{"formula": "Fe3PO7", "sg": "R3m", "case": "on the lattice of Ni3PO7", "xc": "WC", "mean density of states in a window of roughly ±0.4 eV centred on E_F [states/eV per atom]": 0.511, "spin polarization near the Fermi level [%]": -5.58, "largest atomic spin magnetic moment [μB]": 3.960, "measured": "unstrained Fe3PO7 (rhombohedral, non-centrosymmetric, R3m): ordered moment = 4.3 μB (powder, for Fe)"}